compound & space group & system & functional & remark & result & measured \\
\hline
GaAl5SbAs5 & Pmm2, no. 25 & - & HSE06 & - & longest distance from Al to its first shell of neighbours 2.608 Å & - \\
Zr2V2C3N & R-3m & on the lattice of Ti2V2C3N & PET-MAD-S 1.6 (machine-learned potential) & - & bulk modulus 399 GPa & - \\
C12H9NOS2 & P21/c, no. 14 & - & rVV10 & doubtful: the cell isn't fully relaxed & volume 10.7 Å³ per atom & volume = 11.04 Å³/atom (100 K, diffraction) \\
Bi2Sb2STe5 & R3m, no. 160 & +2% uniaxial strain along [11-20] & r2SCAN+D3(BJ) & - & electron effective mass 0.22 electron masses & - \\
Au3Ga3Se4Te2 & - & atomically thin sheet & PBEsol & - & formation energy -0.16 eV per atom & - \\
C6H2Cl2O4 & P21/c & at 1.5 GPa & PBEsol+D3(BJ) & - & hole mass (harmonic mean over directions) 1.858 m_e & - \\
LaAuO2 & Pnnm & - & MN12-SX & - & calculated band gap 3.45 eV & - \\
Mg2PbZnTe4 & Pm & - & AK13 & - & calculated smallest direct gap 2.161 eV & - \\
Au4Cu3Hg & I4/mmm & - & r²SCAN & without LO-TO splitting & highest zone-center phonon 188 cm⁻¹ & - \\
Mn4GeC2As & P-6m2, no. 187 & - & HSE06 & - & magnetic moment 1.78 μB per atom & - \\
TaNbMn2Ni4 & P4/mmm, no. 123 & +1% uniaxial strain along [001] & r²SCAN & - & mean transverse strain -0.373 % & - \\
TiV2W & Immm, no. 71 & - & r²SCAN & - & longest distance from Ti to its first shell of neighbours 3.098 Å & - \\
YCuAl4Ge2 & R-3m, no. 166 & - & AM05 & - & calculated band gap 0.00 eV & - \\
Hf3Sn & Pm-3n & on the lattice of Nb3Sn & PBEsol & - & density of states within about 0.2 eV of the Fermi level 1.059 states/eV per atom; shear modulus (Hill average) 69.43 GPa; Young's modulus (Hill average) 187.3 GPa; elastic constant C11 379.0 GPa; elastic constant C12 120.8 GPa; elastic constant C44 44.62 GPa & - \\
Cu2HgSiO4 & Pmn21 & - & optB88-vdW & - & formation energy -1.38 eV per atom & - \\
NbCr3Al2C2 & P3m1 & -1% biaxial strain in the (0001) plane & r2SCAN+rVV10 & doubtful: the average over energy may be far from the value at the Fermi level itself, and can even change the other way & density of states within about 0.2 eV of the Fermi level 0.635 states/eV per atom & - \\
ZrNb2WC4 & C2/m & - & LDA & - & density of states within about 0.2 eV of the Fermi level 0.396 states/eV per atom & - \\
NbMoO5 & Amm2 & at 2 GPa & r²SCAN & - & magnetic moment 0.13 μB per atom & - \\
butter of arsenic (AsCl3) & R-3, no. 148 & at 3 GPa & HSE06+D3 & - & lowest optical phonon at the zone centre (negative if imaginary) 63.76 cm⁻¹ & - \\
SnSi4Ge4C & Cm, no. 8 & +1.5% biaxial strain in the (100) plane & HSE06 & - & volume 20.4 Å³ per atom & - \\
Ga2CuGeO5 & P3m1, no. 156 & - & BEEF-vdW & doubtful: it includes the strain energy of another functional's geometry & formation energy -1.14 eV per atom & - \\
Cu4Al3 & Immm, no. 71 & - & r²SCAN & - & volume 12.8 Å³ per atom & - \\
CoAgAl6 & R3m, no. 160 & - & r²SCAN & - & calculated band gap 0.00 eV & - \\
Pb4Hf3RuO12 & P4/mmm, no. 123 & - & HSE06 & - & calculated band gap 0.00 eV & - \\